Simulation summary

PBEsol predicts that GaAlNP (space group P3m1) ((0001) in-plane biaxial strain of +1%) has an E(ε) − E(0) of 2.223 meV/atom and a ⟨σ∥⟩ (tension positive) of 2.352 GPa.
LDA predicts that D022 titanium trialuminide (-0.8% uniaxial strain parallel to [110]) has a cell volume per atom of 15.1 Å^3/atom.
Experimentally, AgBiSe2 (R-3m) has a volume of 24.77 Å³/atom (diffraction). vdW-DF-cx predicts that rhombohedral AgBiSe2 (space group R-3m) has a cell volume per atom of 24.6 Å^3/atom.
PBE gives CaLa₃In₄ (space group I4mm) a calculated electronic band gap of 0.00 eV.
RPBE predicts that KLaIrO₄ (space group I4mm) ((110) in-plane biaxial strain of +0.75%) has an electronic density of states near the Fermi level (within about 0.2 eV) of 0.531 states/eV per atom.
MACE-MPA-0 (machine-learned potential) predicts that ordered Hf₀.₅Ti₀.₅Te₂ (space group Cmmm) has a cell volume per atom of 30.5 Å^3/atom.
r2SCAN gives HfZrGe₂Se₈ (space group C222) a crystallographic density Dx of 5.263 g/cc, an average nearest-neighbor distance ⟨dNN⟩ of 2.553 Å, a lattice parameter along the a axis of 7.310 Å, a length of lattice vector b of 12.36 Å, a lattice constant c of 7.310 Å and a mean Ge-site bond distance (CN = 6) of 2.579 Å.
PET-OMAD-S+D3(BJ) (machine-learned potential) gives YSeH (space group P6̄m2) (+1.2% uniaxial strain parallel to [112̄0]) (remark: without LO-TO splitting) a highest-frequency Γ mode without LO–TO splitting of 1137 cm^-1.